Simulation summary

When monoclinic Ge3SSe2Sn2Te2 (Cm) is calculated with GGA-PBEsol, the E_f is -0.22 eV/atom.
We ran DFT-LDA on hcp Ru (uniaxial strain ∥ [0001]: -1.5%) (remark: doubtful) and found that its E_strain is 5.822 meV atom⁻¹.
When rhombohedral Ba2CdO6Te (R-3) is calculated with LDA (VWN) (remark: doubtful), the harmonic mean of the directional hole effective masses is 1.480 m_0.
We ran HSE on orthorhombic Mo2N2TiV (Imm2) and found that its E_f is -0.76 eV/atom.
We ran LDA+U on MgTi2O4 (Fd-3m) and found that its DOS within ~0.4 eV of E_F is 0.549 states/eV per atom.
When hexagonal La2O3 (P-3m1) (+0.8% biaxial strain in the (10-10) plane) is calculated with GGA-PBEsol, the volume is 16.1 Å3/atom. In experiments on unstrained La2O3 (Ia-3), the volume is 18.62 Å³/atom (diffraction).
We ran GGA-PBEsol on rhombohedral Mn3Nb2Si (R-3m) and found that its bulk modulus K is 238 GPa.
When TiGe (Cmcm) is calculated with r²SCAN, the volume is 16.0 Å3/atom.
We ran r²SCAN on orthorhombic Cs2Pd2PtSe4 (Fmmm) ((010)-plane biaxial strain: +0.75%) and found that its E_strain is 0.308 meV atom⁻¹ and its average in-plane stress (tensile positive) is 0.217 GPa.
We ran PET-OMat-S (machine-learned potential) on tetragonal As4HgMgSi2 (I-4) and found that its E_f is -0.14 eV/atom.
We ran MACE-MPA-0 (machine-learned potential) on tetragonal Ni2O6Y3 (I4/mmm) and found that its volume is 12.5 Å3/atom.
When trigonal HfSe2Te2V (P-3m1) is calculated with r2SCAN+D3(BJ), the DOS within ~0.2 eV of E_F is 0.519 states/eV per atom, the near-E_F spin polarization is 68.59 % and the largest on-site spin moment is 1.625 μB.
When tetragonal Cs2F5Ni (P4/mmm) is calculated with HISS, the bulk modulus K is 25 GPa.
We ran PET-OMat-S (machine-learned potential) on cubic HgMg3Te4 (P-43m) (4 GPa) (remark: without LO-TO splitting) and found that its maximum zone-center phonon frequency (no LO-TO splitting) is 288 cm-1.
We ran HSE on Zn2Pt5Cu (I4/mmm) (on the lattice of Mg2Pt5Cu) (remark: doubtful) and found that its DOS within ~0.2 eV of E_F is 0.468 states/eV per atom.
We ran DSH on orthorhombic AgC2N3 (Cmcm) and found that its theoretical smallest direct gap is 6.178 eV.